Simulation summary

Formula, experiment, Functional, G (polycrystalline average) [GPa], Aggregate Young's modulus [GPa], Isotropic transverse contraction ratio, Stiffness matrix element C11 [GPa], Stiffness matrix element C12 [GPa], Stiffness matrix element C13 [GPa]
dolomite (CaMg(CO3)2), "shear modulus = 45 GPa (dolomite, isotropic polycrystal average), Young's modulus = 116.6 GPa (dolomite), Poisson's ratio = 0.295 (dolomite), C11 = 205 GPa (dolomite, 298 K), C12 = 71 GPa (ultrasonic), C13 = 57.4 GPa (ultrasonic)", optB86b-vdW, 46.6, 120, 0.290, 205, 69.3, 60.2